Crystal	Space group	Case	Functional	Remark	Result	experiment
monoclinic KFeSe2	C2/c	-	GGA-PBEsol	-	largest spin moment on one atom 2.625 μB	ordered moment = 3 μB (for Fe, give or take 0.2)
rhombohedral Al2CTe	R3m	Ga on the Al site (4-fold site), 1 out of 32	GGA-PBEsol	-	lattice constant a 3.613 Å; lattice constant c 20.05 Å; mean distance from the doped site to its nearest neighbour 1.956 Å; change in volume per atom 0.039 %	-
HfSn2	P6222	(0001) surface, 10.3 Å film	GGA-PBEsol	doubtful: it includes the strain energy of another functional's geometry	surface energy 1.4 J/m²	-
tetragonal K2MgCl4	I4/mmm	(100) facet, d_slab = 12.3 Å	HSE06@PBE	-	ionization potential 7.2 eV	-